Simulation summary

Eu4CoSn12 (Im-3m, No. 229) by PBE+U → atomic volume 27 A^3/atom
Li2SnN2 (P-3m1, No. 164) by PBE+D3 → atomic volume 10 A^3/atom
NiFBr (R3m) by DFT (LDA) → atomic volume 16 A^3/atom
purple plague (AuAl2) by r2SCAN+D3(BJ) → atomic volume 18 A^3/atom [experiment: volume = 18.00 Å³/atom (diffraction)]
ordered In0.5Al0.5N (R3m, No. 160) by PET-MAD-S 1.6 (machine-learned potential) → atomic volume 13 A^3/atom
HfWTi2O8 (Pm, No. 6), (001) in-plane biaxial strain of +1% by DFT (PBEsol) → atomic volume 11 A^3/atom
Ti5VO10 (Amm2), +2% biaxial strain in the (001) plane by DFT (PBEsol) → atomic volume 11 A^3/atom
TiZr3O8 (Pmm2) by DFT (PBE) → atomic volume 11 A^3/atom
ordered W0.5Mo0.5N (Cc, No. 9) by DFT (r2SCAN) → atomic volume 10 A^3/atom
ZnSn2GeO4 (Cm, No. 8) by rev-vdW-DF2 → atomic volume 17 A^3/atom
AlB3As4 (P-6m2, No. 187) by DFT (LDA) → atomic volume 20 A^3/atom
Pt2Bi3P (P21, No. 4) by DFT (PBEsol) → atomic volume 23 A^3/atom